DFT results

At the WC level, K2Sn2O3 (I213) (+1.6% biaxial strain in the (111) plane, other dimensions held) shows a calculated lowest direct band-gap energy E_dir of 1.185 eV.

At the rigid-ion Morse (force field) level, ideal beta-cristobalite GeO2 (Fd-3m) (+2% biaxial strain in the (110) plane, other dimensions held) shows a ΔE vs. the undeformed cell of 13.02 meV/atom and an average in-plane stress (σxx + σyy)/2 (tensile > 0) of 4.836 GPa.

At the PET-OMat-S (machine-learned potential) level, TiWAl2 (P4/mmm, No. 123) shows an elastic tensor component C11 of 277.8 GPa, an elastic tensor component C12 of 73.36 GPa, an elastic tensor component C13 of 101.5 GPa, an elastic tensor component C33 of 238.4 GPa and an elastic tensor component C44 of 92.98 GPa.

At the WC level, CuPt-ordered InAs0.5Sb0.5 (R3m, No. 160) shows a minimum optical phonon frequency ω_min at the Γ point (imaginary modes negative) of 36.02 1/cm.

According to TASK, antifluorite K2PtCl6 (Fm-3m) has a calculated lowest direct band-gap energy E_dir of 2.357 eV.

At the DFT-LDA level, Ti2Ag (I4/mmm, No. 139) (+3% uniaxial strain along [110], other dimensions held) shows a mean NN distance of 2.778 Å, a shortest Ti nearest-neighbour distance of 2.737 Å and a maximum distance from Ti to its first-shell neighbors of 2.903 Å.

At the GFN1-xTB (tight binding) level, alpha-silicon nitride (+1.5% uniaxial strain along [1-100]) (remark: doubtful) shows a hole effective mass (harmonic mean over directions) of 2.364 mₑ.

According to PBEsol+D3(BJ)-ATM, WMoS2Se2 (P-6m2) (+0.5% biaxial strain in the (0001) plane) has a ΔE vs. the undeformed cell of 0.771 meV/atom and an average in-plane stress (σxx + σyy)/2 (tensile > 0) of 1.377 GPa.

According to GGA-PBE, Cd2Sn2S3Te (Pmmm) (at 1 GPa) has a maximum distance from Te to its first-shell neighbors of 2.998 Å and a relative volume variation of -1.743 %.

According to PET-OMat-S (machine-learned potential), NiFe (C2/m) has an E_f of -0.02 eV atom⁻¹.

At the HSE level, titanium orthosilicate (Cmmm, No. 65) shows a calculated electronic band gap of 2.69 eV.

As measured, unstrained CaB2SnO6 (R-3) has a volume of 10.96 Å³/atom (diffraction). According to GGA-PBE, nordenskiöldine (CaB2SnO6) (-1.5% biaxial strain in the (10-10) plane) has an average volume per atom of 11.2 Å3/atom.

Measurements on SiC (P63mc) find a volume of 10.34 Å³/atom (diffraction). According to PET-OMAD-S (machine-learned potential), 2H-silicon carbide (started as wurtzite) has an average volume per atom of 10.4 Å3/atom.

At the GGA-PBE level, ordered Hf0.5Ti0.5O2 (P2_12_12, No. 18) shows a hole effective mass (harmonic mean over directions) of 2.101 mₑ.

At the r²SCAN level, CuCo2BiO4 (C2/m, No. 12) (at 20 GPa) shows an average volume per atom of 10.3 Å3/atom.

At the Stillinger-Weber (force field) level, ordered Cd0.25Hg0.75Te (P-43m, No. 215) shows a longitudinal acoustic velocity (polycrystalline average) of 2.901 km s⁻¹, a S-wave velocity of the polycrystalline material of 1.445 km s⁻¹ and a θD from elastic constants of 149.3 K.

According to PET-OMat-S (machine-learned potential), In2AlAsSb2 (P3m1) (+3% biaxial strain in the (0001) plane) has an average volume per atom of 33.5 Å3/atom.

At the r²SCAN level, TaNb (Pm-3m) shows an average volume per atom of 18.1 Å3/atom.

According to WC, TiIrO4 (Cmmm, No. 65) has an average DOS within approximately ±0.2 eV of the Fermi level of 0.367 states/eV per atom.

According to HSEsol, Sr2MnO4 (I4/mmm, No. 139) has a calculated electronic band gap of 2.03 eV.

At the PET-MAD-S 1.6+D3(BJ) (machine-learned potential) level, ordered Ge0.2Si0.8C (I-4m2, No. 119) shows an elastic tensor component C44 of 228.1 GPa, a ν_VRH of 0.171, a Vickers hardness (empirical model) of 26.14 GPa, a longitudinal acoustic velocity (polycrystalline average) of 10.64 km s⁻¹, a S-wave velocity of the polycrystalline material of 6.699 km s⁻¹ and a θD from elastic constants of 1001 K.

At the GGA-PBEsol level, PbGe4 (I-4m2, No. 119) (+1.2% biaxial strain in the (001) plane) shows a calculated electronic band gap of 0.00 eV.

According to GGA-PBEsol, FeCoB2 (P2_1/m, No. 11) (+3.6% shear strain between [100] and [010]) has an average DOS within approximately ±0.2 eV of the Fermi level of 0.662 states/eV per atom, a spin polarization near the Fermi level of -66.83 %, a largest on-site spin moment of 0.976 μB, a ΔE vs. the undeformed cell of 6.035 meV/atom and a τ_shear of 7.116 GPa.

According to HSE, ScGe2SbSe5 (P3m1, No. 156) has a calculated electronic band gap of 0.95 eV.